Task: estimate the DFT (PBEsol) result for delafossite CuAlO2 (#166) (at 6 GPa).
Answer: theoretical minimum vertical band gap 2.522 eV

Q: What does DFT (PBE) give for tetragonal B2AsN (#115)?
A: The E_form is 0.12 eV atom⁻¹.

Task: estimate the hybrid DFT (HSE06) result for antifluorite Li2Te (Fm-3m) (+2.4% uniaxial strain along [111], other dimensions held).
Answer: theoretical minimum vertical band gap 3.791 eV

Q: What does DFT (PBEsol) give for tetragonal NbCo2Al (#123)?
A: The DOS near EF (about ±0.2 eV) is 0.715 states/eV per atom, the average band velocity magnitude at EF is 3.880 10⁵ m/s, the Hill shear modulus is 99.67 GPa, the E_Hill is 258.2 GPa, the C11 is 334.1 GPa and the C12 is 135.7 GPa.

Task: estimate the DFT (r2SCAN) result for HfSiC2 (R3m) (remark: doubtful).
Answer: CBM effective mass 0.68 mₑ

Task: estimate the PET-OMAD-S (machine-learned potential) result for half-Heusler LiZnAs.
Answer: Hill shear modulus 41.46 GPa, E_Hill 100.3 GPa, C11 103.3 GPa, C12 34.75 GPa, C44 47.07 GPa and highest Γ-point phonon frequency of the simulation cell 364.7 cm^-1

Task: estimate the DFT (PBE) result for CsCl-type YCu.
Answer: DOS near EF (about ±0.2 eV) 0.588 states/eV per atom and average band velocity magnitude at EF 5.804 10⁵ m/s

Q: What does DFT (PBEsol) give for trigonal Pd2CuAu (#156)?
A: The density is 13.54 g/cm3, the average nearest-neighbor distance ⟨dNN⟩ is 2.653 Å, the lattice parameter a is 2.757 Å, the c-axis length is 8.819 Å and the mean distance d_avg of the 12 nearest atoms from the Au site is 2.757 Å.

Q: What does DFT (LDA) give for La2O2Se (P-3m1) (+2.25% uniaxial strain along [0001], other dimensions held)?
A: The mh* (harmonic average over directions) is 0.814 mₑ.

Q: What does DFT (PBEsol) give for cubic CuSe2?
A: The cell volume per atom is 18.4 Å³/atom.
In the lab, CuSe2 (Pnnm) shows a volume of 19.43 Å³/atom (diffraction).

Task: estimate the DFT (LDA) result for CsCl-type ZnAu (remark: without LO-TO splitting).
Answer: highest optical phonon frequency at Γ 151 cm^-1

Q: What does MACE-MPA-0 (machine-learned potential) give for trigonal In2AlP2As (#156)?
A: The lowest zone-centre optic mode frequency (negative when imaginary) is 51.14 cm^-1.

Q: What does DFT (PBEsol) give for cubic LiCu2Ge (#225)?
A: The cell volume per atom is 12.3 Å³/atom.
In the lab, LiCu2Ge (Fm-3m) shows a volume of 12.78 Å³/atom (diffraction).

Q: What does DFT (PBEsol) give for w-BN (#186) (+0.8% (11-20) biaxial strain)?
A: The strain perpendicular to the (11-20) plane is -0.162 %.

Task: estimate the MACE-MPA-0 (machine-learned potential) result for hexagonal TaNbP2 (#187).
Answer: K0 187 GPa

Task: estimate the DFT (PBEsol) result for AlB2-type ZrB2 (#191) (-2.4% biaxial (11-20) strain at constant perpendicular cell length).
Answer: resistivity ρ at 300 K 4.1 μΩ-cm
When unstrained ZrB2 (hexagonal, P6/mmm) is measured, the resistivity is 9.2 μΩ cm.

Q: What does PET-MAD-S 1.6 (machine-learned potential) give for tetragonal NaCdSi (#129)?
A: The K0 is 25 GPa.

Q: What does DFT (PBE) give for cubic CdAg (#221) (at the lattice parameters of MgAg)?
A: The K0 is 94 GPa.

Task: estimate the HSE06@PBE result for rock salt BaS (#225) (at 1.5 GPa).
Answer: theoretical minimum vertical band gap 3.067 eV
In experiments on BaS (NaCl type, Fm-3m) at ambient pressure, the smallest direct gap is 3.94 eV (single crystal, 2 K, direct gap at X point).

Task: estimate the DFT (r2SCAN) result for tetragonal BeZnS2 (#115) (+0.5% uniaxial deformation along [100]).
Answer: CBM effective mass 0.41 mₑ

Q: What does DFT (r2SCAN) give for cubic NaGe3 (#221) (remark: without LO-TO splitting)?
A: The highest optical phonon frequency at Γ is 229 cm^-1.

Q: What does DFT (PBEsol) give for hexagonal AlRu (#194)?
A: The ρ0λ averaged over transport directions is 7.586 10⁻¹⁶ Ω m², the ab-plane ρ × λ is 11.56 10⁻¹⁶ Ω m², the ρλ product along [001] is 4.496 10⁻¹⁶ Ω m², the νH is 0.278, the isotropic aggregate VP is 6.734 km/s and the transverse acoustic velocity vT in polycrystalline form is 3.735 km/s.
Measurements on AlRu (Pm-3m) find a Poisson's ratio of 0.28 (polycrystal, experimental column of Table 8).

Task: estimate the DFT (PBEsol) result for zinc-blende BP (F-43m) (+2% uniaxial strain along [111]).
Answer: cell volume per atom 11.7 Å³/atom
In experiments on unstrained BP (F-43m), the volume is 11.77 Å³/atom (diffraction).

Q: What does PBE0@PBE give for hexagonal La2O3?
A: The theoretical bandgap energy is 6.47 eV.
In the lab, it shows a band gap of 6.0 eV (indirect, approximate).